K$_{7}$Pd$_{6}$Se$_{12}$I in R3m / HSE06 / calculated E$_{g}$ (direct): 1.40 eV / ρ$_{calc}$: 4.47 g/cm3 / energy relative to competing phases: 56 meV/atom
Cu2GeSb in P-6m2 / anisotropic Eliashberg theory in r²SCAN / anisotropic Eliashberg T$_{c}$ (r2SCAN): 1.8 K
Pb2Mn2Si2O9 in Pca21 / r²SCAN+U / ρ$_{calc}$: 6.16 g/cm3 / energy relative to competing phases: -14 meV/atom [experimental value: Pb2Mn2Si2O9 (kentrolite): density = 6.27 g/cm³]
Pt$_{5}$Ge$_{2}$ in C2/c / r2SCAN / heat of formation: -0.36 eV per atom
KBaCu$_{2}$Sb$_{2}$ in P$\bar{3}$m1, (0001) facet / r²SCAN+rVV10 / work function: 1.65 eV
Ti$_{3}$NbN$_{4}$ in Cmmm / r2SCAN / heat of formation: -1.75 eV per atom
CaPo in P63/mmc, temperature: 900, bands: hse06, carriers: electrons, doping: 19 / AMSET without the carriers' screening of phonons (r²SCAN's bands fitted to HSE06's, with spin-orbit coupling) / n-type Seebeck coefficient S (10¹⁹ cm⁻³, 900 K, AMSET): -443 μV K⁻¹ / n-type PF_max at 900 K calculated with AMSET: 17.2 μW/(cm K²) / AMSET-calculated best-axis power factor (PF) at 900 K, maximized over electron concentration: 19.9 μW/(cm K²) / AMSET n-type PF_best/PF_worst at 900 K and the optimal doping for the best axis: 1.7 / maximum n-type thermoelectric figure of merit at 900 K for an assumed κ$_{L}$: 0.87
MgPt$_{5}$Si in P4/mmm / r2SCAN / heat of formation: -0.69 eV per atom
Ba$_{11}$AlSb$_{3}$As$_{6}$ in Iba2, temperature: 300 / Boltzmann equation in PET-MAD, on a structure that the potential relaxed and DFT didn't / wave-like tunneling fraction of κ$_{L}$ at 300 K from the Boltzmann transport equation with a machine learning potential: 68.77 % / relative weight of the four-phonon channel in the scattering of phonons that carry heat, from MLIP-based Boltzmann transport at 300 K: 12.8 % / MLIP-BTE mean free path Λ$_{50}$ at 50% thermal conductivity accumulation at 300 K: 4.9 nm / phonon thermal conductivity along a at 300 K from the BTE with MLIP force constants: 0.32 W/(m K) / lattice thermal conductivity along the b axis at 300 K from the Boltzmann transport equation with a machine-learning potential: 0.27 W/(m K) / c-axis phonon thermal conductivity κ$_{ph}$ at T = 300 K (Boltzmann transport equation, MLFF): 0.30 W/(m K)
Sb2Te3 in P-3m1 / r²SCAN+rVV10 / heat of formation: -0.13 eV per atom [experimental value: Sb2Te3 (rhombohedral, R-3m): formation enthalpy = -0.117 eV/atom (298 K)]
Rh$_{3}$Sn$_{2}$Bi in P6mm / r2SCAN / ρ$_{calc}$: 10.51 g/cm3 / cohesion energy: 4.53 eV per atom / D(E$_{F}$): 0.41 per eV per atom
CuV$_{2}$S$_{4}$ in F$\bar{4}$3m / r2SCAN / maximum atomic magnetic moment μ$_{max}$: 1.44 μB / magnetisation μ$_{0M}$: 0.29 T / energy by which FM order is favored over the best competing order: 17 meV per magnetic atom
ZrSiS in P4/nmm / r2SCAN / bulk modulus B: 133 GPa [experimental value: bulk modulus = 141 GPa (tetragonal PbFCl-type, high-pressure synchrotron XRD)]
WNiB in P-62m / r2SCAN / net magnetic moment μ: 0.00 μB per atom
Ba$_{3}$Ti$_{3}$H$_{2}$O$_{7}$ in P4/mmm / r2SCAN / ρ$_{calc}$: 5.73 g/cm3 / energy relative to competing phases: -7 meV/atom / cohesion energy: 5.77 eV per atom / D(E$_{F}$): 0.14 per eV per atom
W$_{2}$Tc$_{5}$Ge$_{2}$ in Cmcm / r2SCAN / heat of formation: -0.03 eV per atom